Formula  Symmetry  System  expt.  Functional  Remark  Calculated electronic band gap [eV]
Ga2AsSb  P-4m2  -  GaAs0.5Sb0.5 (alloy, F-43m): band gap 0.81 eV  MVS  -  1.50
Al7Pt  Fmmm  -  -  DFT-HSE06  -  0.00
Sc2Se3  P21/m  -  Sc2Se3 (Fddd): band gap 2.13 eV  optB88-vdW  -  1.01
AlBN2  P-4m2  at 6 GPa  -  DD-RSH-CAM  -  4.75
Ca2LiNS  P4/mmm  -  -  DFT-PBEsol  -  0.93
MoWS4  P-6m2  -  MoWS4 (alloy, P63/mmc): band gap 1.4 eV (photoluminescence at ambient conditions)  TASK  -  1.04
MoLaN3  Cmcm  -  -  DFT-HSE06  -  1.85
SrSnS3  Pnma  on the lattice of CaSnS3  -  DFT-PBEsol  -  1.08
AlNbO4 (aluminum niobate)  I-4m2  -  -  optB86b-vdW  -  1.58
Fe2NiPd  Cmmm  -  -  BLYP  -  0.00
GaIn3P4  Pmm2  -  In0.75Ga0.25P (P63mc): band gap 1.6 eV (nanostructure, 10 K, photoluminescence assigned to band-to-band emission)  DFT-HSE06  -  1.54
CaGeO3 (calcium metagermanate)  Cmcm  with the lattice vectors of CaSnO3  -  r²SCANh  -  2.78
Ag6TeO6 (silver orthotellurate)  R-3  -  -  DFT-HSE06  doubtful: it relaxed to a cell whose proportions differ from the given one's by over 8%  1.24
C15 Co2Nb  Fd-3m  biaxial ε∥ = +3%, (001) plane  unstrained Co2Nb (MgCu2 type, Fd-3m): band gap 0 eV (a metal, no gap)  DFT-HSE06  -  0.00
B2 AlPt  Pm-3m  -  AlPt (cubic chiral B20 (FeSi type), P213): band gap 0 eV (metallic, no gap)  DFT-PBEsol  -  0.00
CaPbSSe  R3m  -  -  ωB97X  -  6.29